First-principles data

monoclinic Cu$_2$GeS$_3$ | vdW-DF-cx (remark: doubtful: it includes the strain energy of another functional's geometry) | heat of formation -0.41 eV atom⁻¹ [observed: formation enthalpy = -214 kJ/mol (by electromotive force measurements)]
hexagonal In$_5$Ba [P6/mmm] | DFT-LDA | heat of formation -0.32 eV atom⁻¹
tetragonal Al$_2$InP$_2$As [I$\bar{4}$m2] | DFT (PBEsol) | computed E$_g$ (direct) 1.653 eV
orthorhombic Cd$_4$BeSSe$_4$ [Imm2] | r2SCAN meta-GGA (remark: without LO-TO splitting) | maximum zone-center phonon frequency (no LO-TO splitting) 467 cm^-1